Computed values

C₁₄H₈Se₂ [P2₁/c], +2% (100) biaxial strain, out-of-plane dimension fixed / rVV10 (remark: doubtful) / hole effective mass mh* harmonically averaged over directions 2.185 mₑ
Co2SbPO6 [Cmcm] / r²SCAN (remark: not the ground state) / ρ 5.007 g/cm³ / average nearest-neighbor distance 1.785 Å / unit cell dimension a 7.863 Å / b-axis length 11.88 Å / c lattice constant 5.206 Å / average distance from the Co site to its 5 nearest neighbors 2.044 Å
Al₅InPSb₅ [P3m1] / PET-OMat-S (machine-learned potential) / G_Hill 26.25 GPa / E_Hill 66.80 GPa / C11 86.39 GPa / C12 30.94 GPa / C13 26.56 GPa / C33 100.0 GPa
FeRh2Ga3 [P4/mmm] / r²SCAN / ρ 10.13 g/cm³ / average nearest-neighbor distance 2.528 Å / unit cell dimension a 2.955 Å / c lattice constant 8.832 Å / average distance from the Ga site to its first coordination shell 2.681 Å
MnP-type WP / vdW-DF-cx / average volume per atom 15 Å³ per atom [observed: volume = 14.39 Å³/atom (diffraction)]
GaCs₂H₄F [P4/mmm] / HSE06 / E_onset (α = 10 μm⁻¹) 4.737 eV / reflectivity R(λ = 589 nm) 6.866 % / refractive index at 589 nm 1.710 / optical extinction coefficient at a wavelength of 589 nm 0.000 / refractive index at 193 nm 1.770 / optical extinction coefficient at a wavelength of 193 nm 0.589
SnClI [Pnma] / HSE06 / theoretical energy band gap 3.1 eV
rhombohedral CuLaO₃ / PBEsol / reflectivity R(λ = 589 nm) 42.54 % / refractive index at 589 nm 1.407 / optical extinction coefficient at a wavelength of 589 nm 2.000 / refractive index at 193 nm 2.007 / optical extinction coefficient at a wavelength of 193 nm 0.721